First-principles data

## B2 AlNi (space group Pm$\bar{3}$m, No. 221), on the lattice of RuAl
DFT-LDA results
N(E) within ~0.2 eV of E$_F$: 0.444 states/eV per atom
arithmetic mean of the Voigt and Reuss shear moduli: 53.64 GPa
modulus of elasticity (Hill average): 136.6 GPa
second-order elastic constant C$_{11}$: 137.2 GPa
second-order elastic constant C$_{12}$: 81.95 GPa
second-order elastic constant C$_{44}$: 83.48 GPa
observed: unstrained AlNi (Pm-3m): C12 = 143.2 GPa (single crystal); unstrained AlNi (B2, Pm-3m): Young's modulus = 206 GPa, C11 = 212 GPa (single crystal, 298 K), C44 = 112 GPa (single crystal, 298 K); unstrained AlNi (Pm-3m): shear modulus = 76 GPa

## Li3Ag3Sn2 (space group Pmm2), -4.5% biaxial strain in the (001) plane
GGA-PBE results
N(E) within ~0.2 eV of E$_F$: 0.300 states/eV per atom
strain-induced change in total energy: 22.46 meV/atom
mean biaxial stress (tension positive): -4.316 GPa

## InAlSe3 (space group R-3)
WC results
N(E) within ~0.2 eV of E$_F$: 0.007 states/eV per atom

## C$_2$CrN$_3$Zr$_4$ (space group I4/mmm, No. 139), on the lattice of Zr4TiC2N3
SCAN results
N(E) within ~0.2 eV of E$_F$: 0.503 states/eV per atom
spin polarization P close to the Fermi level: -4.39 %
largest on-site spin moment: 0.552 μB

## CGeSi$_4$ (space group Imm2, No. 44), +3% uniaxial strain along [100]
GGA-PBE results
N(E) within ~0.2 eV of E$_F$: 0.101 states/eV per atom

## NiPt$_2$Si$_4$Ti (space group Pm, No. 6), +2.4% biaxial strain in the (010) plane
r²SCAN results
N(E) within ~0.2 eV of E$_F$: 0.567 states/eV per atom

## D022 Pd$_3$V, -1.2% biaxial strain in the (001) plane
revPBE results
N(E) within ~0.2 eV of E$_F$: 0.785 states/eV per atom
avg. Fermi velocity v$_F$: 3.193 10⁵ m/s
spin polarization P close to the Fermi level: 35.14 %
largest on-site spin moment: 0.740 μB

## CTiW (space group P3m1, No. 156)
optB88-vdW results
N(E) within ~0.2 eV of E$_F$: 0.343 states/eV per atom
avg. Fermi velocity v$_F$: 2.169 10⁵ m/s

## AsBrCr (space group P$\bar{6}$m2, No. 187), on the lattice of MoAsBr
rSCAN results
N(E) within ~0.2 eV of E$_F$: 0.528 states/eV per atom
spin polarization P close to the Fermi level: 30.07 %
largest on-site spin moment: 3.624 μB

## B2 AlRh (space group Pm$\bar{3}$m, No. 221)
MS2 results
N(E) within ~0.2 eV of E$_F$: 0.232 states/eV per atom
avg. Fermi velocity v$_F$: 5.972 10⁵ m/s
arithmetic mean of the Voigt and Reuss shear moduli: 106.2 GPa
modulus of elasticity (Hill average): 273.9 GPa
second-order elastic constant C$_{11}$: 327.2 GPa
second-order elastic constant C$_{12}$: 161.0 GPa

## C15 LaNi$_2$ (space group Fd$\bar{3}$m, No. 227), +1.5% biaxial strain in the (111) plane
GGA-PBEsol results
N(E) within ~0.2 eV of E$_F$: 0.589 states/eV per atom
strain-induced change in total energy: 3.562 meV/atom
mean biaxial stress (tension positive): 2.335 GPa

## TaMo (space group R-3m), +3% biaxial strain in the (0001) plane
r²SCAN results
N(E) within ~0.2 eV of E$_F$: 0.814 states/eV per atom
mean biaxial stress (tension positive): 9.950 GPa

## AlGeZr$_4$ (space group P$\bar{6}$m2, No. 187)
GGA-PBEsol results
N(E) within ~0.2 eV of E$_F$: 0.747 states/eV per atom

## CN$_4$Ta$_2$W$_3$ (space group Cm, No. 8)
PBE+rVV10L results
N(E) within ~0.2 eV of E$_F$: 0.349 states/eV per atom

## MoP$_2$ (space group C2/m, No. 12)
DFT-LDA results
N(E) within ~0.2 eV of E$_F$: 0.251 states/eV per atom

## H$_2$SiTe (space group P4/mmm, No. 123)
GGA-PBEsol results
N(E) within ~0.2 eV of E$_F$: 0.338 states/eV per atom

## TaNbVN3 (space group P3m1)
revPBE results
N(E) within ~0.2 eV of E$_F$: 0.120 states/eV per atom

## OZr$_3$ (space group P6$_3$22, No. 182), +1.5% biaxial strain in the (10-10) plane, other dimensions held
GGA-PBEsol results
remark: doubtful: the average over energy may be far from the value at the Fermi level itself, and can even change the other way
N(E) within ~0.2 eV of E$_F$: 0.748 states/eV per atom

## LaCu2PS2 (space group I4/mmm)
GGA-PBE results
N(E) within ~0.2 eV of E$_F$: 1.325 states/eV per atom

## Nb$_2$Se$_6$Ti (space group R$\bar{3}$, No. 148)
rev-vdW-DF2 results
N(E) within ~0.2 eV of E$_F$: 0.558 states/eV per atom

## AuCd$_2$ (space group I4/mcm, No. 140)
PBE+D3(BJ) results
N(E) within ~0.2 eV of E$_F$: 0.349 states/eV per atom

## C$_3$Ge$_2$Pb$_5$ (space group P3m1, No. 156), at 1.5 GPa
SCAN results
N(E) within ~0.2 eV of E$_F$: 0.204 states/eV per atom

## YNiC2 (space group Amm2)
GGA-PBE results
N(E) within ~0.2 eV of E$_F$: 0.323 states/eV per atom
avg. Fermi velocity v$_F$: 3.536 10⁵ m/s

## AlPt$_2$Rh (space group P3m1, No. 156), at 10 GPa
GGA-PBE results
N(E) within ~0.2 eV of E$_F$: 0.767 states/eV per atom
avg. Fermi velocity v$_F$: 4.473 10⁵ m/s